DFT results

crystal, space group, case, expt., method, remark, result
KCa2InCl6, R3, -, -, LDA, -, CBM effective mass 0.67 m0
TaPd2, Immm, -, volume 15.36 Å³/atom (diffraction), r2SCAN+rVV10, -, average volume per atom 15.4 Å³ per atom
aluminium nitride (AlN), P42/mnm, -, AlN (P63mc): formation enthalpy -1.66 eV/atom (298 K), PET-OMAD-S (machine-learned potential), -, formation enthalpy -1.45 eV per atom
strontium tin oxide (SrSnO3), Imma, -, "SrSnO3 (perovskite, Pnma): static permittivity 18 (ceramic, 293 K, at 1 MHz)", r2SCAN, -, low-frequency dielectric constant 17.0
magnesium metavanadate (MgV2O6), C2/m, -2.4% biaxial strain in the (010) plane, -, HSE06, -, softest optical mode frequency at q = 0 (negative if unstable) 102.2 cm^-1
ordered Ga0.5Al0.5P, P-4m2, -, -, PET-OMAD-S (machine-learned potential), -, average volume per atom 20.3 Å³ per atom
Y2Co3Al, R-3m, -, -, HSE06, -, calculated E_gap 0.00 eV
AgSnGaF6, P3, +1.5% biaxial strain in the (0001) plane, -, HSE06, -, calculated E_gap 5.00 eV
Ti2W, I4/mmm, -, -, HSE06, -, calculated E_gap 0.00 eV
ZrNbAs, P4/nmm, -, -, MS-PBEl, -, electronic DOS in a window of about ±0.2 eV centered on the Fermi energy 0.584 states/eV per atom
VCu, Pm-3m, -, -, RPA@PBEsol, doubtful: it includes the strain energy of another functional's geometry, formation enthalpy 0.23 eV per atom
ordered LiGa0.5Al0.5O2, I-4, -, -, PBEsol, without LO-TO splitting, top zone-centre optical mode 714 cm^-1
Ca4BiSeSI, I-4m2, -, -, LDA, -, incompressibility 45 GPa
Rh2ZnAl, Fm-3m, -, -, PBEsol, -, average volume per atom 13.1 Å³ per atom
ZrAuGa, F-43m, -, -, LDA, -, hole effective mass mh* harmonically averaged over directions 0.270 m0; isotropic shear modulus μ (Hill approximation) 56.15 GPa; polycrystalline Young's modulus (Hill) 148.8 GPa; elastic tensor component C11 194.9 GPa; elastic tensor component C12 114.9 GPa
ordered BiClI1.5Br0.5, P1, -, -, r2SCAN+D3(BJ), -, CBM effective mass 0.64 m0
Ba2AgO2Br, R-3m, -, -, PBEsol, -, formation enthalpy -2.06 eV per atom
Sr2HgAs2, Cmc21, -, -, PBEsol, -, average volume per atom 27.9 Å³ per atom
ordered LiGaS1.5Se0.5, R3m, -, -, BEEF-vdW, -, electronic DOS in a window of about ±0.2 eV centered on the Fermi energy 0.713 states/eV per atom
ordered KBa0.5Sr0.5I3, R3, -1% biaxial strain in the (0001) plane, -, r2SCAN, without LO-TO splitting, top zone-centre optical mode 120 cm^-1
sodium metathioantimonite (NaSbS2), Pm, -, -, PET-OMat-S (machine-learned potential), -, formation enthalpy -0.66 eV per atom
NbMoGe2, P3m1, -, -, PBEsol, -, incompressibility 179 GPa
Cs2PbCl2Br2, I4/mmm, -, -, LDA, doubtful, average high-frequency dielectric constant 3.316; long-wavelength index of refraction (isotropic average) 1.821
Hf2Mo2CN3, P4/mmm, -, -, r2SCAN, -, calculated E_gap 0.00 eV
ordered Cd0.25Zn0.75O, P-4m2, -, -, LDA, -, isotropic shear modulus μ (Hill approximation) 30.99 GPa; polycrystalline Young's modulus (Hill) 86.84 GPa; elastic tensor component C11 204.7 GPa; elastic tensor component C12 94.20 GPa; elastic tensor component C13 136.4 GPa
LaScMo10, I4/mmm, -, -, optB88-vdW, doubtful: it includes the strain energy of another functional's geometry, ΔE_mix vs. P4/mmm ScMo5 and P4/mmm LaMo5 13.88 meV atom⁻¹
In2SnBi2, C2/m, "+1% biaxial strain in the (100) plane, other dimensions held", -, PET-MAD-S 1.6 (machine-learned potential), doubtful: it relaxed to a cell whose proportions differ from the given one's by over 8%; without LO-TO splitting, top zone-centre optical mode 137 cm^-1
Ba2CuZn, R3m, -, -, HSE06, without LO-TO splitting, top zone-centre optical mode 135 cm^-1
MgZr3N, Pmmm, -1.2% biaxial strain in the (100) plane, -, r2SCAN, -, d_max from Zr to its first coordination shell 2.254 angstrom; perpendicular strain ε⊥ along the (100) normal 0.557 %
Ca2PtAu3, R-3m, -, -, PBEsol, without LO-TO splitting, top zone-centre optical mode 208 cm^-1
PdAuNiIn, Pmmm, -, -, r2SCAN, -, EPC constant λ 0.126; electron mean free path at 300 K 21.77 nm
YBi3O4Se2, Amm2, -, -, HSE06, -, largest normal-mode wavenumber at the simulation cell's Brillouin-zone center 530.9 cm^-1; ΔE_mix vs. I4/mmm Bi2O2Se and I4/mmm Y2O2Se 0.347 meV atom⁻¹